Computed values

| Formula | Space group | Case | Functional | Remark | Result | experiment |
|---|---|---|---|---|---|---|
| MgCdSSe | P3m1 | -2.4% biaxial strain in the (10-10) plane, other dimensions held | DFT (r2SCAN) | - | static dielectric constant ε$_{0}$ 7.5 | - |
| gallium sulfide Ga$_{2}$S$_{3}$ | R$\bar{3}$c | +1.2% biaxial strain in the (0001) plane | DFT-PBE | - | lattice parameter a 6.283 Å; c-axis lattice parameter 16.69 Å; ρ 4.115 g/cm^3; average nearest-neighbor distance 2.432 Å; minimum first-shell distance around Ga 2.432 Å; longest Ga–X distance (X = first-shell neighbor) 2.578 Å | unstrained Ga2S3 (Cc): density 3.7 g/cm³ |
| TiNiAl$_{2}$ intermetallic | Fm$\bar{3}$m | at 4.5 GPa | DFT (r2SCAN) | doubtful | net magnetic moment μ 0.47 Bohr magnetons per atom | - |
| wurtzite SiGe | P63mc | +1.5% biaxial strain in the (0001) plane | SCAN | - | harmonic mean of the directional hole effective masses 0.178 m_0; strain-induced change in total energy 5.579 meV per atom; avg. in-plane stress (+ = tension) 3.015 GPa | - |
| Pb$_{6}$S$_{5}$Se | P2/m | - | DFT (r2SCAN) | - | mean atomic volume 27.1 Å³ per atom | - |
| Pb$_{7}$SnS$_{4}$Se$_{4}$ | Cmmm | -1.5% biaxial strain in the (100) plane | DFT-PBE | - | strain-induced change in total energy 4.032 meV per atom; avg. in-plane stress (+ = tension) -1.550 GPa | - |
| cubic BaTiO$_{3}$ | Pm$\bar{3}$m | - | PET-MAD-S 1.6 (machine-learned potential) | - | longitudinal acoustic velocity (polycrystalline average) 7.270 km s⁻¹; v$_{t}$ (polycrystal) 4.334 km s⁻¹; Debye temperature derived from elastic moduli 611.5 K | BaTiO3 (P4mm): longitudinal speed of sound 5.65 km/s (density 5.5 g/cm3), transverse speed of sound 3.03 km/s (density 5.5 g/cm3) |
| Cd$_{6}$S$_{5}$Te | P3m1 | -2.25% biaxial strain in the (0001) plane, other dimensions held | Stillinger-Weber (force field) | - | strain-induced change in total energy 12.83 meV per atom; avg. in-plane stress (+ = tension) -3.733 GPa | - |
| bismuth aluminum oxide BiAlO$_{3}$ | R3m | - | MACE-MPA-0+D3(BJ) (machine-learned potential) | - | mean atomic volume 11.4 Å³ per atom | - |
| Cu | Fm-3m | - | WC | - | bulk modulus B$_{0}$ 179 GPa | bulk modulus 139 GPa (single crystal, from elastic constants) |
| AuBiNF | P3m1 | - | r2SCAN+D4 | doubtful: it includes the strain energy of another functional's geometry | formation energy from the elements 0.10 eV per atom | - |
| B2 AlRu | - | -1% uniaxial strain along [111] | DFT-PBEsol | - | lattice parameter a 2.971 Å; ρ 8.109 g/cm^3; average nearest-neighbor distance 2.552 Å; minimum first-shell distance around Ru 2.552 Å; longest Ru–X distance (X = first-shell neighbor) 2.580 Å; average Poisson strain 0.239 % | unstrained AlRu (Pm-3m): a = 2.992 Å (quoted from Fleischer et al.); unstrained AlRu (CsCl type (B2), Pm-3m): density 7.87 g/cm³ (theoretical density) |
| SrAl2SnO6 | P4/mmm | - | DFT-PBEsol | - | ρ 5.753 g/cm^3; average nearest-neighbor distance 1.995 Å; lattice parameter a 3.741 Å; c-axis lattice parameter 7.350 Å; mean distance between the tin site and the 12 closest atoms 2.548 Å | - |
| TiSi$_{2}$O$_{6}$ | C2 | +1% uniaxial strain along [010] | MACE-MPA-0 (machine-learned potential) | - | mean atomic volume 15.3 Å³ per atom | - |
| HfSeS | P$\bar{3}$m1 | -4.5% biaxial strain in the (0001) plane | PBE+D3(BJ) | - | mean atomic volume 21.2 Å³ per atom | - |
| AlB$_{3}$N$_{4}$ | Imm2 | at 4.5 GPa | PET-MAD-S 1.6+D3(BJ) (machine-learned potential) | without LO-TO splitting | maximum zone-center phonon frequency (no LO-TO splitting) 1563 cm-1 | - |